* TaNb2MoC4 (P-1), P-1 order: PET-MAD-S 1.6 (machine-learned potential) (remark: doubtful: the cells may differ in a second way, such as a distortion that only some of them made, so their differences needn't come from the stated change) ΔE relative to the C2/m configuration -12.77 meV per atom
* α-NbO2, external pressure of 1.5 GPa: PET-MAD-S 1.6 (machine-learned potential) (remark: without LO-TO splitting) top zone-centre optical mode 746 1/cm
* MgPbPF (P4/nmm): LDA softest optical mode frequency at q = 0 (negative if unstable) 44.97 1/cm
* HfO2 (Pa-3): r²SCAN (remark: doubtful: two programs disagree under PBEsol) average distance from each atom to its closest neighbor 2.097 Å, cell parameter a 5.136 Å, avg. NN distance at the Hf site (6 neighbors) 2.097 Å
* Na2InAlSe4 (I-4): r²SCAN calculated bandgap energy 2.53 eV
* PtHf3Se8 (P1): HSE06+D3 maximum distance from Se to its first-shell neighbors 2.730 Å
* Sn4CoFe (I422): optB86b-vdW average volume per atom 18.3 Å³/atom
* Al2CuRu (P4/mmm): BEEF-vdW softest optical mode frequency at q = 0 (negative if unstable) 137.0 1/cm
* Sn4Se3Te, sheet, on the lattice of Ge4Se3Te: GGA-PBEsol average distance from each atom to its closest neighbor 2.780 Å, distance between the outermost atomic planes 3.660 Å, mean radius of the first coordination shell around the tin site 2.862 Å
* Pt3RhCoLa (Imma): r²SCAN (remark: not the ground state) electronic density of states near the Fermi level (within about 0.4 eV) 0.760 states/eV per atom, spin polarisation near the Fermi level -19.32 %
* MnCr4AgSe8 (F-43m): PET-OMat-S (machine-learned potential) incompressibility 68 GPa
* R-Nb2O5, -1.2% strain applied along the [001] axis: GGA-PBEsol calculated bandgap energy 2.04 eV [experimental value: unstrained Nb2O5 (phase not stated): band gap = 3.4 eV (approximate)]
* GaIrTcTa (P42/mmc): r²SCAN volumetric mass density 14.99 g cm⁻³, average distance from each atom to its closest neighbor 2.690 Å, cell parameter a 4.347 Å, c 6.339 Å, avg. NN distance at the Ga site (8 neighbors) 2.690 Å
* MnCo2Sn (Fm-3m), +1% uniaxial strain along [110]: PBEsol+SOC magnetic moment 1.25 μB per atom [experimental value: unstrained MnCo2Sn (Fm-3m): saturation moment per atom = 1.27 μB]
* ordered Mg0.5Cd0.5S (P4/mmm), external pressure of 12 GPa: SCAN calculated min. direct gap 2.333 eV
* BaSbO3 (C2/m), +2.25% strain applied along the [001] axis: HSE calculated min. direct gap 2.683 eV, energy relative to the unstrained structure 3.871 meV per atom, σ_uniaxial (tensile > 0) 3.724 GPa [experimental value: unstrained BaSbO3 (breathing-distorted cubic perovskite, Fm-3m): smallest direct gap = 2.54 eV (powder, 300 K, diffuse reflectance spectroscopy)]
* AlMo6Si (P4/mmm): MS0 average volume per atom 15.1 Å³/atom
* MgV2O4 (I41/amd), at 2.5 GPa: PBEsol+DMFT largest screened d-shell local moment in the paramagnetic phase 1.909 μ_B, largest instantaneous d-shell magnetic moment 2.137 μ_B
* Cs2PbF6 (Fm-3m), on the lattice of Cs2SnF6: LDA calculated min. direct gap 3.953 eV
* TlNiScF6 (P312): optB88-vdW average volume per atom 16.5 Å³/atom
* Hg3Pt3Sc2Zr (Amm2): HSE formation enthalpy -0.80 eV/atom
* Pt4Cu3 (R3), -1.5% uniaxial strain along [1-100]: PET-MAD-S 1.6 (machine-learned potential) average volume per atom 13.9 Å³/atom
* ZrTa3C4 (C2/m), +1.6% uniaxial strain along [100]: r²SCAN calculated bandgap energy 0.00 eV
* SO3 (Cmcm): r²SCANh calculated min. direct gap 5.133 eV
* Ru3Ge (Fm-3m), on the lattice of Fe3Ge: PBEsol+DMFT largest screened d-shell local moment in the paramagnetic phase 0.353 μ_B, largest instantaneous d-shell magnetic moment 1.522 μ_B, quasiparticle mass renormalisation 1.311
* KHF2 (R-3m): GGA-PBEsol incompressibility 24 GPa [experimental value: KHF2 (I4/mcm): bulk modulus = 25.1 GPa (powder)]
* ordered Ba0.5Ca1.5Rh3Cu (R3m): MACE-MPA-0 (machine-learned potential) incompressibility 95 GPa
* K3BrI2 (Imm2): MS-PBEl formation enthalpy -1.61 eV/atom
* HfNb2P (Cmcm), at 15 GPa: r²SCAN electronic density of states near the Fermi level (within about 0.2 eV) 0.411 states/eV per atom
* ordered Ge0.5Si2Sn0.5C2 (I-4): TASK harmonic average of the effective mass of holes over crystal directions 0.673 m0
* C24H12Cl4N4O2S8 (P-1), external pressure of 2 GPa: rVV10 electronic density of states near the Fermi level (within about 0.4 eV) 0.074 states/eV per atom
* Co7Nb2 (C2/m), (100)-plane biaxial strain: -1.6%: PBEsol+DMFT calculated bandgap energy 0.00 eV